Formula	Space group	System	Method	Atomic volume [Å^3/atom]	observed
tetragonal AgTi$_2$	I4/mmm	-	DFT (PBEsol)	16.5	-
trigonal Al$_4$GaInN$_6$	P3m1	+0.8% (11$\bar{2}$0) biaxial strain	MACE-MPA-0+D3(BJ) (machine-learned potential)	11.5	-
monoclinic yttrium tantalate (YTaO$_4$)	C2/m	under uniaxial strain of -3% in the [100] direction	PET-OMAD-S (machine-learned potential)	14.9	unstrained YTaO4 (P2/c): volume 12.22 Å³/atom (diffraction)
AuSbS2	P4mm	-	revPBE+D3(BJ)	21.0	-
tetragonal AlCuRbN$_2$	P$\bar{4}$m2	-0.5% (001) biaxial strain	DFT (PBE)	17.1	-
trigonal Ge$_2$SbAlTe$_5$	P3m1	-2% (0001) biaxial strain	DFT-LDA	26.6	-
orthorhombic zirconia (ZrO$_2$)	Pca2$_1$	-1% (001) biaxial strain	rigid-ion Morse (force field)	11.3	unstrained ZrO2 (Pca21): volume 11.28 Å³/atom (diffraction)
LaScB2Se6	R-3	-	DFT (PBEsol)	24.8	-
tetragonal tellurium (Te)	P4/mmm	-	PBE+D3	32.1	Te (P3221): volume 33.77 Å³/atom (diffraction)
hexagonal GeTiO$_4$	P6$_3$mc	-	rigid-ion Morse (force field)	22.0	-
rhombohedral SnIn$_3$Au$_2$	R$\bar{3}$m	R$\bar{3}$m-type order, 25% pairs of dissimilar atoms	PET-OMAD-S (machine-learned potential)	23.6	-
InGaNSb	Pm	-	PBE+D4	21.8	-
tetragonal Ga$_2$PAs	P$\bar{4}$m2	-	GFN1-xTB (tight binding)	23.2	-
tetragonal Ga$_5$P$_2$As$_3$	I$\bar{4}$m2	under uniaxial strain of -1% in the [100] direction	GFN1-xTB (tight binding)	23.2	-
monoclinic AlTi$_6$N$_7$	C2/m	-	SevenNet-0 (machine-learned potential)	9.5	-
monoclinic Ti$_2$SiGe	C2/m	+2% (001) biaxial strain	DFT (PBE)	16.0	-
Al5InAs3P3	P1	+1.2% uniaxial strain along [100]	DFT (PBEsol)	22.5	-
orthorhombic CrInO$_3$	Pna2$_1$	+2.4% (100) biaxial strain	MACE-MPA-0 (machine-learned potential)	11.4	-
tetragonal Fe$_2$Rb$_2$CsF$_7$	I4/mmm	-	PBE+U	17.5	-
monoclinic Nb$_3$TaO$_8$	P2/m	-	r2SCAN meta-GGA	11.8	-
rock-salt NaCl	Fm-3m	-	PET-OMAD-S (machine-learned potential)	22.1	volume 22.19 Å³/atom (diffraction)
trigonal Al$_2$ScYO$_6$	P$\bar{3}$m1	-	PET-OMat-S (machine-learned potential)	11.3	-
monoclinic SnZrHf$_2$S$_8$	P2/m	+2.4% (001) biaxial strain	PBE+D3(BJ)	22.7	-
ScLuO3	R32	-	DFT (PBE)	13.0	-
rhombohedral NbTaAg$_2$O$_6$	R3	-	DFT (PBE)	14.0	-
RbCuMnN2	P-4m2	-	MACE-MPA-0 (machine-learned potential)	16.6	-
hexagonal Co$_3$Ti$_3$Ge$_2$Si	P$\bar{6}$	-	DFT (PBEsol)	13.1	-
Cd3SeTe2	P-3m1	-	PET-OMAD-S (machine-learned potential)	25.4	-
hexagonal Al$_3$Zn$_6$CrCa	P6$_3$/mmc	-	DFT (PBE)	17.5	-
tetragonal nickel monosilicide (NiSi)	P4/mmm	-	vdW-DF-cx	11.3	NiSi (Pnma): volume 12.15 Å³/atom (diffraction)
rhombohedral W$_2$NbTa$_2$C$_5$	R$\bar{3}$m	-	PET-MAD-S 1.6 (machine-learned potential)	10.8	-
cubic ZrNiF$_6$	Fm$\bar{3}$m	-	PBE+U	16.4	-